Calculations on MoAu$_7$ [Fm-3m, No. 225] with optB88-vdW (remark: doubtful: it includes the strain energy of another functional's geometry) yield a formation energy of 0.3 eV/atom. Calculations on GeSiC2 [Pmm2] with DFT (PBEsol) yield a formation energy of 0.6 eV/atom. With r2SCAN meta-GGA, we obtain for Sb4SSeTe4 [C2/m, No. 12] (remark: doubtful: it includes the strain energy of another functional's geometry) a formation energy of -0.2 eV/atom. Calculations on ScAlN2 [R-3m] with MACE-MPA-0+D3(BJ) (machine-learned potential) yield a formation energy of -1.7 eV/atom. Calculations on a two-dimensional crystal of Mn$_2$PBiS$_6$ with MACE-MPA-0 (machine-learned potential) yield a formation energy of -0.4 eV/atom. With DFT (PBE), we obtain for In$_4$AlBAs$_6$ [P3m1, No. 156] (remark: doubtful: it includes the strain energy of another functional's geometry) a formation energy of 0.0 eV/atom. With DFT (PBEsol), we obtain for LiBSiS$_4$ [I-4, No. 82] a formation energy of -0.8 eV/atom. Calculations on NaYF$_4$ [R-3m, No. 166] with r2SCAN meta-GGA (remark: doubtful: it includes the strain energy of another functional's geometry) yield a formation energy of -4.0 eV/atom. Experimentally, NaYF4 (alloy, P-6) has a formation enthalpy of -2311 kJ/mol (298 K, oxide melt solution calorimetry). With r2SCAN+rVV10, we obtain for Ga$_2$SbAs [Pmn2$_1$, No. 31] a formation energy of -0.3 eV/atom. Calculations on LiLaP2O7 [I-4m2] with DFT-LDA yield a formation energy of -2.6 eV/atom. With DFT (PBEsol), we obtain for Hg3S2Se [P3m1] (remark: doubtful: it includes the strain energy of another functional's geometry) a formation energy of -0.2 eV/atom. Calculations on ZnAl2O4 [I4/mmm] with DFT (PBEsol) yield a formation energy of -1.5 eV/atom. Experimentally, ZnAl2O4 (Fd-3m) has a formation enthalpy of -2071 kJ/mol (298 K).